DFT results

Crystal	Space group	Functional	V/N [Å^3/atom]	experiment
Mg3MoO6	R3	HSE06 hybrid DFT	10.4	-
Cu2NdLa3Ba2O10	Amm2	r²SCAN+rVV10	14.9	-
ZnNi2Sc2	P4/m	r2SCAN meta-GGA	15.8	-
BeZn3S4	R3m	r²SCAN+rVV10	18.1	-
Ac4N3	R-3m	r2SCAN meta-GGA	24.9	-
Mg4TeSe3	Pmn2_1	r2SCAN meta-GGA	28.0	-
ZnSiF6	R-3	r2SCAN meta-GGA	11.0	-
NbEuBa2O6	C2/m	r2SCAN meta-GGA	15.5	-
HgAuMg4	Pmc2_1	r2SCAN meta-GGA	19.9	-
Hf2CoIn	C2/m	r2SCAN meta-GGA	19.3	-
AlZn2CuSe4	I-42m	r2SCAN meta-GGA	22.1	-
A7 P	R-3m	r²SCAN+rVV10	15.8	P (Cmce): volume 19.03 Å³/atom (293 K, diffraction)
InY4N3	Cmcm	r2SCAN meta-GGA	17.6	-
SnS2	Fd-3m	r²SCAN+rVV10	23.2	-
TaAlO4	C2/m	DFT (PBEsol)	11.8	volume 11.73 Å³/atom (diffraction)
Ga4As2O9	Pbam	r2SCAN meta-GGA	12.3	-